- Ag₂CdGeSeTe₃ in Cm, monoclinic: HSE06 theoretical smallest direct gap 0.559 eV
- CMo₂ in P3̄m1, trigonal, +1.5% biaxial strain parallel to (101̄0): HSE06 (remark: without LO-TO splitting) top optical phonon 634 cm-1
- ordered KBr₀.₅Cl₀.₅ in Cmmm, orthorhombic: PBEsol volume 47.2 Å³/atom
- WPd₂ in I4/mmm, tetragonal: TM density of states within about 0.2 eV of the Fermi level 0.666 states/eV per atom, mean Fermi velocity 1.937 10⁵ m/s
- RuCuAl₂ in Cmme, orthorhombic: PET-OMat-S (machine-learned potential) (remark: without LO-TO splitting) top optical phonon 476 cm-1
- NaLi2ScP2 in P-3m1: mBEEF volume 16.5 Å³/atom
- Ti₅Pd in P4/mmm, tetragonal: r2SCAN elastic constant C33 152.6 GPa, elastic constant C44 75.54 GPa, Poisson's ratio (Hill average) 0.333, longitudinal speed of sound in a polycrystal 5.771 km/s, transverse speed of sound in a polycrystal 2.886 km/s, elastic Debye temperature 377.0 K
- WTiZrSnS8 in P-1: HSE06 density of states within about 0.4 eV of the Fermi level 0.244 states/eV per atom
- ScNiCoIn in F4̄3m, cubic, lattice fixed to that of ScIrCoIn: PBEsol density of states within about 0.2 eV of the Fermi level 0.581 states/eV per atom, mean Fermi velocity 3.787 10⁵ m/s, spin polarisation near the Fermi level 1.05 %, largest spin moment on one atom 0.851 μB
- As2O2Se in I4/mmm: optB88-vdW volume 15.3 Å³/atom
- AlB₂As₃ in I4̄m2, tetragonal: SCAN0 theoretical smallest direct gap 2.219 eV
- wakefieldite (YVO₄), under biaxial strain of -4.5% in the (001) plane, other dimensions fixed: CHGNet 0.3.0 (machine-learned potential) energy relative to the unstrained cell 52.80 meV/atom, mean in-plane stress, positive in tension -16.00 GPa
- HfPdZn2 in F-43m: HSE12 bulk modulus 133 GPa
- LiMgP in R3̄m, rhombohedral: PBEsol energy of formation -0.75 eV/atom
- Y₂ScGaN₄ in Pmmm, orthorhombic, lattice fixed to that of Y₂ScInN₄: HSE06 theoretical band gap 1.40 eV
- Ca₃W₂N₆ in I4/mmm, tetragonal, -1.2% biaxial strain parallel to (001): PET-MAD-S 1.6 (machine-learned potential) (remark: without LO-TO splitting) top optical phonon 899 cm-1
- Cd₄Co in I4/m, tetragonal, under biaxial strain of +2.25% in the (001) plane, other dimensions fixed: PBEsol mean distance to the nearest neighbour 2.656 Å, shortest distance from Cd to its first shell of neighbours 2.656 Å, longest distance from Cd to its first shell of neighbours 2.656 Å
- BaCo₂Sb₂ in Fmmm, orthorhombic: HSE06 density of states within about 0.4 eV of the Fermi level 0.359 states/eV per atom, spin polarisation near the Fermi level -11.30 %, largest spin moment on one atom 1.817 μB
- rock salt BaO in Fm3̄m, cubic, P = 4 GPa: LDA static permittivity 64.3; vs lab value: BaO (Fm-3m) at ambient pressure: static permittivity = 34 (at 248 and 333 K, 600 MHz)
- Rb₂TaSCl₅ in I4mm, tetragonal: PBEsol shear modulus (Hill average) 6.85 GPa, Young's modulus (Hill average) 17.49 GPa, elastic constant C11 27.17 GPa, elastic constant C12 5.68 GPa, elastic constant C13 8.63 GPa
- WTiN in C2/m, monoclinic, lattice fixed to that of WMoN: PBEsol density of states within about 0.2 eV of the Fermi level 0.700 states/eV per atom, Drude plasma energy (mean over directions) 3.277 eV, resistivity times mean free path, ρλ (mean over directions) 12.80 10⁻¹⁶ Ω m²
- Pd5Ag3 in Cmmm: HSE06 energy of formation -0.09 eV/atom
- vacancy-ordered double perovskite Cs₂HfBr₆ in Fm3̄m, cubic: HSE06 lowest optical phonon at the zone centre (negative if imaginary) 22.50 cm⁻¹
- In2Al5As4Bi3 in R3m, -0.8% uniaxial strain along [1-100]: MACE-MPA-0 (machine-learned potential) volume 28.6 Å³/atom
- LaO in I4̄3m, cubic: r2SCAN lattice constant a 7.475 Å, density 4.926 g/cm³, mean distance to the nearest neighbour 2.353 Å
- Ba2SiO4 in I4/mmm: HSE06 theoretical band gap 4.49 eV
- Sc₂HfVO in P4/mmm, tetragonal: PBEsol+DMFT (remark: not the ground state) largest lasting moment of a d shell in the paramagnet 1.841 μB, largest instantaneous moment of a d shell 2.611 μB, mass enhancement of the quasiparticles 2.616
- Cu₂HgBrCl₂I in P1, triclinic, -0.8% biaxial strain parallel to (001): GFN1-xTB (tight binding) volume 28.1 Å³/atom
- La₂Ir₂Zn in Immm, orthorhombic: LDA (remark: doubtful: it includes the strain energy of another functional's geometry) energy of formation -0.61 eV/atom
- Cu₂CdSiSe₄ in Pmn2₁, orthorhombic, +1% uniaxial strain parallel to [010]: M08-SO theoretical band gap 3.70 eV
- AlAs, +0.75% biaxial strain parallel to (001): DD-RSH-CAM theoretical band gap 2.06 eV; vs lab value: unstrained AlAs (F-43m): band gap = 2.16 eV
- Ti₂AlSb₃ in P4̄m2, tetragonal: r2SCAN resistivity times mean free path, ρλ (along c) 90.95 10⁻¹⁶ Ω m²